Within HSE06+D3, orthorhombic SeOH$_{2}$ (Pca2$_{1}$) (at 3 GPa) is found to have a lattice parameter along the a axis of 4.135 Å, a unit cell dimension b of 6.764 Å, a c-axis lattice parameter of 6.277 Å, a calculated density of 3.670 g/cm^3, an avg. NN distance r$_{NN}$ of 1.234 Å and a minimum first-shell distance around Se of 1.481 Å. Within r2SCAN+D3(BJ), C12H11Cl3CoN6 (P-1) (at 1 GPa) is found to have a lattice parameter along the a axis of 6.449 Å, a unit cell dimension b of 9.616 Å, a c-axis lattice parameter of 12.12 Å, a calculated density of 1.858 g/cm^3, an avg. NN distance r$_{NN}$ of 1.247 Å and a minimum first-shell distance around Cl of 1.999 Å. When C12H11Cl3CoN6 (P-1) is measured, a = 6.717, b = 9.674, c = 12.513 Å (single crystal, 100 K, single-crystal X-ray diffraction, on the paper's own axes). Fe3Ir2Ni5 (P3m1) (-1.5% uniaxial strain along [0001]) was studied in DFT-PBEsol, where its lattice parameter along the a axis equals 2.584 Å, its c-axis lattice parameter equals 19.86 Å, its calculated density equals 12.22 g/cm^3, its avg. NN distance r$_{NN}$ equals 2.454 Å, its minimum first-shell distance around Ni equals 2.413 Å and its first-shell Ni bond distance (max.) equals 2.584 Å. C2F6Hg2O6S2 (P-1) (at 1.5 GPa) was studied in HSE06+D3, where its lattice parameter along the a axis equals 5.033 Å, its unit cell dimension b equals 5.210 Å, its c-axis lattice parameter equals 9.632 Å, its calculated density equals 4.664 g/cm^3 and its avg. NN distance r$_{NN}$ equals 1.473 Å. Sc6WO12 (R-3) (-2.4% biaxial strain in the (0001) plane) was studied in DFT-HSE06, where its lattice parameter along the a axis equals 9.034 Å, its c-axis lattice parameter equals 8.903 Å, its calculated density equals 5.111 g/cm^3, its avg. NN distance r$_{NN}$ equals 1.970 Å, its minimum first-shell distance around O equals 1.907 Å and its first-shell O bond distance (max.) equals 2.222 Å. In experiments on unstrained Sc6WO12 (R-3), a = 9.21, c = 8.73 Å. Within r2SCAN+rVV10, orthorhombic SnZnSCl$_{2}$ (Cmcm) (-0.8% uniaxial strain along [001]) is found to have a lattice parameter along the a axis of 3.819 Å, a unit cell dimension b of 12.90 Å, a c-axis lattice parameter of 9.045 Å, a calculated density of 4.277 g/cm^3, an avg. NN distance r$_{NN}$ of 2.512 Å and a minimum first-shell distance around Sn of 2.634 Å. Within DFT-PBEsol, monoclinic Pt$_{3}$SSe$_{3}$Te$_{2}$ (Cm) (+1% biaxial strain in the (001) plane) is found to have a lattice parameter along the a axis of 20.04 Å, a unit cell dimension b of 3.864 Å, a c-axis lattice parameter of 4.915 Å, a calculated density of 9.682 g/cm^3, an avg. NN distance r$_{NN}$ of 2.524 Å and a minimum first-shell distance around S of 2.390 Å. monoclinic C$_{8}$H$_{7}$NO$_{2}$ (P2$_{1}$) (at 1 GPa) was studied in r2SCAN+D3(BJ) (remark: doubtful: two programs disagree under rVV10), where its lattice parameter along the a axis equals 3.676 Å. Within DFT-r2SCAN, tetragonal Ni$_{2}$Rh$_{5}$Mn (I4/mmm) is found to have a lattice parameter along the a axis of 3.760 Å, a c-axis lattice parameter of 14.75 Å, a calculated density of 10.94 g/cm^3 and an avg. NN distance r$_{NN}$ of 2.586 Å. Within DFT-HSE06, trigonal GeC (P3m1) (at 2 GPa) is found to have a lattice parameter along the a axis of 3.212 Å, a c-axis lattice parameter of 36.78 Å, a calculated density of 5.988 g/cm^3, an avg. NN distance r$_{NN}$ of 1.967 Å, a minimum first-shell distance around Ge of 1.967 Å and a first-shell Ge bond distance (max.) of 1.977 Å. orthorhombic AuScBaTe$_{3}$ (Cmcm) (-2.4% biaxial strain in the (001) plane) was studied in DFT-HSE06, where its lattice parameter along the a axis equals 4.283 Å, its unit cell dimension b equals 14.49 Å, its c-axis lattice parameter equals 11.36 Å, its calculated density equals 7.179 g/cm^3, its avg. NN distance r$_{NN}$ equals 2.885 Å and its minimum first-shell distance around Sc equals 2.951 Å. Within r2SCAN+D3(BJ), Bi8TeSe3S2 (Pm) is found to have a lattice parameter along the a axis of 7.361 Å, a unit cell dimension b of 4.258 Å, a c-axis lattice parameter of 13.90 Å, a calculated density of 8.138 g/cm^3, an avg. NN distance r$_{NN}$ of 2.932 Å and an angle β between the conventional lattice vectors a and c of 100.3 degrees. Within DFT-r2SCAN, Sn3Ge2Si7 (P3m1) (+1% biaxial strain in the (11-20) plane) is found to have a lattice parameter along the a axis of 4.103 Å, a c-axis lattice parameter of 20.20 Å, a calculated density of 3.964 g/cm^3, an avg. NN distance r$_{NN}$ of 2.444 Å, a minimum first-shell distance around Si of 2.355 Å and a first-shell Si bond distance (max.) of 2.624 Å. LiBSe2 (I-42d) (-1% uniaxial strain along [001]) was studied in DFT-HSE06, where its lattice parameter along the a axis equals 5.670 Å, its c-axis lattice parameter equals 8.717 Å, its calculated density equals 4.165 g/cm^3, its avg. NN distance r$_{NN}$ equals 2.184 Å, its minimum first-shell distance around Li equals 2.537 Å and its first-shell Li bond distance (max.) equals 2.537 Å. tetragonal MnRb$_{2}$CsO$_{4}$ (I$\bar{4}$2m) (at 0.5 GPa) was studied in DFT-HSE06, where its lattice parameter along the a axis equals 6.707 Å, its c-axis lattice parameter equals 7.654 Å, its calculated density equals 4.079 g/cm^3, its avg. NN distance r$_{NN}$ equals 2.136 Å, its minimum first-shell distance around Cs equals 3.184 Å and its first-shell Cs bond distance (max.) equals 3.861 Å. rhombohedral Al$_{2}$CuTi$_{2}$ (R3m) (+1% uniaxial strain along [0001]) was studied in DFT-r2SCAN, where its lattice parameter along the a axis equals 2.869 Å, its c-axis lattice parameter equals 33.28 Å, its calculated density equals 4.477 g/cm^3, its avg. NN distance r$_{NN}$ equals 2.714 Å, its minimum first-shell distance around Al equals 2.588 Å and its first-shell Al bond distance (max.) equals 2.869 Å. tetragonal CuGd$_{2}$O$_{4}$ (I4/mmm) (at 2 GPa) was studied in DFT-PBEsol, where its lattice parameter along the a axis equals 3.845 Å, its c-axis lattice parameter equals 11.71 Å, its calculated density equals 8.479 g/cm^3, its avg. NN distance r$_{NN}$ equals 2.111 Å, its minimum first-shell distance around O equals 1.923 Å and its first-shell O bond distance (max.) equals 2.253 Å. Experiment gives CuGd2O4 (I4/mmm) at ambient pressure a = 3.892, c = 11.878 Å (diffraction). monoclinic C$_{4}$H$_{4}$N$_{8}$ (P2$_{1}$/c) was studied in rVV10, where its lattice parameter along the a axis equals 7.427 Å, its unit cell dimension b equals 5.251 Å, its c-axis lattice parameter equals 9.268 Å, its calculated density equals 1.679 g/cm^3, its avg. NN distance r$_{NN}$ equals 1.197 Å and its angle β between the conventional lattice vectors a and c equals 116.1 degrees. Experiment gives it a = 7.488, b = 5.266 Å (single crystal, 93 K, single-crystal X-ray diffraction, on the paper's own axes). Within DFT-HSE06, rhombohedral Si$_{2}$Ge$_{3}$ (R3m) (at 1.5 GPa) is found to have a lattice parameter along the a axis of 3.918 Å, a c-axis lattice parameter of 47.92 Å, a calculated density of 4.285 g/cm^3, an avg. NN distance r$_{NN}$ of 2.384 Å, a minimum first-shell distance around Ge of 2.388 Å and a first-shell Ge bond distance (max.) of 2.444 Å. C14H4S12 (P-1) (-1% biaxial strain in the (001) plane) was studied in r2SCAN+D3(BJ), where its lattice parameter along the a axis equals 6.098 Å, its unit cell dimension b equals 6.318 Å, its c-axis lattice parameter equals 12.34 Å, its calculated density equals 2.062 g/cm^3, its avg. NN distance r$_{NN}$ equals 1.437 Å and its minimum first-shell distance around H equals 1.083 Å. Within DFT-PBEsol, Nb2O5 (Pnma) is found to have a lattice parameter along the a axis of 10.26 Å, a unit cell dimension b of 3.786 Å, a c-axis lattice parameter of 10.02 Å, a calculated density of 4.541 g/cm^3 and an avg. NN distance r$_{NN}$ of 1.849 Å. In the lab, Nb2O5 (phase not stated) shows a density of 4.47 g/cm³ (theoretical (fully dense)). hexagonal InCa$_{2}$ (P$\bar{6}$2m) was studied in DFT-r2SCAN, where its lattice parameter along the a axis equals 9.061 Å, its c-axis lattice parameter equals 4.177 Å, its calculated density equals 3.271 g/cm^3, its avg. NN distance r$_{NN}$ equals 3.325 Å and its shortest interatomic distance involving In equals 3.195 Å. polar orthorhombic ZrO$_{2}$ was studied in DFT-PBEsol, where its lattice parameter along the a axis equals 5.258 Å, its unit cell dimension b equals 5.054 Å, its c-axis lattice parameter equals 5.073 Å, its calculated density equals 6.070 g/cm^3 and its avg. NN distance r$_{NN}$ equals 2.068 Å. Experimentally, it has a = 5.26, b = 5.068, c = 5.077 Å (diffraction, on the paper's own axes). Experimentally, ZrO2 (phase not stated) has a density of 5.76 g/cm³. orthorhombic Pd$_{3}$Pt$_{2}$CoMn$_{2}$ (Amm2) (at 20 GPa) was studied in DFT-PBEsol, where its lattice parameter along the a axis equals 3.686 Å, its unit cell dimension b equals 7.459 Å, its c-axis lattice parameter equals 7.412 Å, its calculated density equals 14.31 g/cm^3, its avg. NN distance r$_{NN}$ equals 2.572 Å and its minimum first-shell distance around Pd equals 2.555 Å. orthorhombic Nb$_{6}$TaZr (Amm2) was studied in DFT-r2SCAN, where its lattice parameter along the a axis equals 4.640 Å, its unit cell dimension b equals 6.724 Å, its c-axis lattice parameter equals 9.529 Å, its calculated density equals 9.267 g/cm^3, its avg. NN distance r$_{NN}$ equals 2.839 Å and its minimum first-shell distance around Nb equals 2.805 Å. tetragonal PtRbCsH$_{4}$ (I$\bar{4}$m2) was studied in DFT-HSE06, where its lattice parameter along the a axis equals 6.201 Å, its c-axis lattice parameter equals 8.443 Å, its calculated density equals 4.271 g/cm^3, its avg. NN distance r$_{NN}$ equals 2.062 Å, its minimum first-shell distance around Cs equals 3.091 Å and its first-shell Cs bond distance (max.) equals 3.091 Å. Within DFT-PBEsol, Ru4SiGe (Pmc21) is found to have a lattice parameter along the a axis of 4.037 Å, a unit cell dimension b of 7.447 Å, a c-axis lattice parameter of 5.277 Å, a calculated density of 10.57 g/cm^3 and an avg. NN distance r$_{NN}$ of 2.458 Å. Within DFT-r2SCAN, tetragonal GaCa$_{2}$O$_{3}$Br (P4/nmm) (at 9 GPa) is found to have a lattice parameter along the a axis of 3.733 Å, a c-axis lattice parameter of 13.83 Å, a calculated density of 4.785 g/cm^3, an avg. NN distance r$_{NN}$ of 2.141 Å and an average distance from the Ca site to its first coordination shell of 2.530 Å. Ti2PtAl3 (P63/mmc) (+1% biaxial strain in the (0001) plane) was studied in DFT-PBEsol, where its lattice parameter along the a axis equals 5.193 Å, its c-axis lattice parameter equals 8.011 Å, its calculated density equals 6.598 g/cm^3, its avg. NN distance r$_{NN}$ equals 2.637 Å, its minimum first-shell distance around Pt equals 2.525 Å and its first-shell Pt bond distance (max.) equals 2.525 Å. triclinic ScPS$_{4}$ (P$\bar{1}$) (-1.5% biaxial strain in the (001) plane) was studied in r2SCAN+D3(BJ), where its lattice parameter along the a axis equals 6.095 Å, its unit cell dimension b equals 6.337 Å, its c-axis lattice parameter equals 6.713 Å, its calculated density equals 2.650 g/cm^3, its avg. NN distance r$_{NN}$ equals 2.113 Å and its minimum first-shell distance around P equals 1.992 Å. Within DFT-r2SCAN, tetragonal YNbO4 (I41/a) (at 3 GPa) is found to have a lattice parameter along the a axis of 5.170 Å, a c-axis lattice parameter of 10.88 Å, a calculated density of 5.617 g/cm^3, an avg. NN distance r$_{NN}$ of 1.947 Å, a minimum first-shell distance around O of 1.872 Å and a first-shell O bond distance (max.) of 1.872 Å. In the lab, YNbO4 (fergusonite, tetragonal, I41/a) at ambient pressure shows a density of 5.7 g/cm³ (natural mineral). In the lab, YNbO4 (fergusonite-(Y), scheelite type, I41/a) at ambient pressure shows a = 5.16, c = 10.89 Å. Within DFT-r2SCAN, L12 Rh$_{3}$V (+2.4% biaxial strain in the (111) plane) is found to have a lattice parameter along the a axis of 3.825 Å, a calculated density of 10.68 g/cm^3, an avg. NN distance r$_{NN}$ of 2.673 Å, a minimum first-shell distance around V of 2.673 Å, a first-shell V bond distance (max.) of 2.736 Å and a perpendicular strain ε$_{⊥}$ along the (111) normal of -1.192 %. In experiments on unstrained Rh3V (L1_2, Pm-3m), a = 3.795 Å.